Simulation summary

[DFT (r2SCAN)] LiFeO2 [P63mc], +1.5% biaxial strain in the (0001) plane (remark: not the ground state): net spin moment = 1.25 μ_B/atom
[DFT (r2SCAN)] marcasite-type FeSe2 [Pnnm]: m_e* = 1.48 m0
[PET-OMat-S (machine-learned potential)] SnSi5 [P31m]: elastic modulus C44 = 41.28 GPa
[EAM (force field)] CoPd3 [P4/mmm], at 4 GPa: mean atomic volume = 13.8 A^3/atom
[r2SCAN0] AsSbSe3 [Pnma]: calculated direct gap E_g,dir = 1.760 eV
[DFT-PBE] SnGe2 [P-6m2]: unit cell dimension a = 4.272 Å, c lattice constant = 21.16 Å, mass per unit volume = 5.243 g/cm^3, mean NN distance = 2.567 Å, minimum distance from Ge to its nearest neighbors = 2.498 Å, longest Ge bond length in the first coordination shell = 2.698 Å
[hybrid DFT (HSE06)] Ga2PAs [P3m1], on the lattice of In2PAs: calculated E_g = 0.16 eV; vs experimental value: unstrained Ga2PAs (alloy, F-43m): band gap = 2.0 eV (300 K)
[TPSS] Nb2MoReS8 [Pmm2]: calculated E_g = 0.00 eV
[DFT-PBEsol] Ru2PtNiGe4 [Pm], +1% strain applied along the [100] axis: mean atomic volume = 14.6 A^3/atom
[PET-OMat-S+D3(BJ) (machine-learned potential)] MgZn2O3 [P3m1], -3% biaxial strain in the (10-10) plane: E_strain = 11.57 meV/atom, mean in-plane stress σ_∥ (positive = tensile) = -4.993 GPa
[rigid-ion Morse (force field)] ordered Sn0.5Si0.5O2 [Cmmm], [100], [010] shear strain component = +4.5%: lowest optical-branch frequency at the BZ center (negative for an imaginary mode) = -216.7 1/cm
[DFT-PBEsol] Ti2HgC2 [P4mm], -0.75% strain applied along the [110] axis: density of states N(E) averaged over approximately E_F ± 0.2 eV = 0.281 states/eV per atom
[DFT-PBE] Na3MgYSe4 [P-43m]: mass per unit volume = 3.141 g/cm^3, mean NN distance = 2.756 Å, unit cell dimension a = 6.409 Å, average of the 4 shortest interatomic distances from the Mg site = 2.741 Å
[PBEsol+D3(BJ)] rock-salt lithium hydride, +0.8% strain applied along the [111] axis (remark: without LO-TO splitting): highest optical phonon frequency at Γ = 694 1/cm; vs experimental value: unstrained LiH (Fm-3m): highest zone-centre phonon = 592.4 cm⁻¹
[WC] cubic strontium titanate [Pm-3m]: ν_H = 0.239, polycrystalline longitudinal sound velocity = 8.152 km s⁻¹, transverse acoustic velocity v_T in polycrystalline form = 4.773 km s⁻¹, Debye temperature (elastic) = 691.4 K; vs experimental value: Poisson's ratio = 0.237, longitudinal speed of sound = 8.03 km/s (perovskite, isotropic aggregate value), transverse speed of sound = 4.778 km/s (perovskite, cubic, 298 K, Hill average of single-crystal constants, ultrasonic pulse), Debye temperature = 433 K (oxygen-deficient, n-type)
[DFT-PBE] NaLiTa2O4 [P-3m1]: elastic modulus C13 = 47.53 GPa, elastic modulus C33 = 249.0 GPa, elastic modulus C44 = 62.24 GPa, ν_H = 0.231, polycrystalline longitudinal sound velocity = 5.727 km s⁻¹, transverse acoustic velocity v_T in polycrystalline form = 3.386 km s⁻¹
[MACE-MPA-0+D3(BJ) (machine-learned potential)] 4H-SnSe2 [P63mc], -3% biaxial strain in the (0001) plane: E_strain = 18.55 meV/atom, mean in-plane stress σ_∥ (positive = tensile) = -4.050 GPa
[DFT-PBE] La3ScBr3 [Pm-3m]: mean atomic volume = 34.6 A^3/atom
[DFT-PBEsol] anatase titanium dioxide, external pressure of 12 GPa: lowest optical-branch frequency at the BZ center (negative for an imaginary mode) = 153.1 1/cm, mean high-frequency relative permittivity = 6.723, isotropically averaged refractive index n(λ → ∞) = 2.593, signed birefringence (n_ε − n_ω) = -0.146; vs experimental value: TiO2 (anatase, I41/amd) at ambient pressure: electronic permittivity = 6.25 (single crystal, from square of refractive index), refractive index = 2.55 (powder), size of the birefringence = 0.0732 (at 589 nm, 298 K)
[GLLB-SC] rock-salt sodium hydride: calculated direct gap E_g,dir = 8.610 eV
[DFT-PBE] Ta2TiCo9 [P-3m1], +2.4% strain applied along the [0001] axis: unit cell dimension a = 5.089 Å, c lattice constant = 6.407 Å, mass per unit volume = 10.87 g/cm^3, mean NN distance = 2.537 Å, minimum distance from Ti to its nearest neighbors = 2.544 Å, longest Ti bond length in the first coordination shell = 2.573 Å
[PBE+D3(BJ)] ordered WSe1.5Te0.5 [P3m1]: calculated direct gap E_g,dir = 0.946 eV
[BLYP] Hf3ZrSSe7, freestanding sheet: electron affinity (EA) = 4.79 eV
[DFT (LDA)] Ni6GaSi [P4/mmm], +2% strain along the [110] axis, no transverse cell relaxation: mean NN distance = 2.429 Å, minimum distance from Ga to its nearest neighbors = 2.449 Å, longest Ga bond length in the first coordination shell = 2.499 Å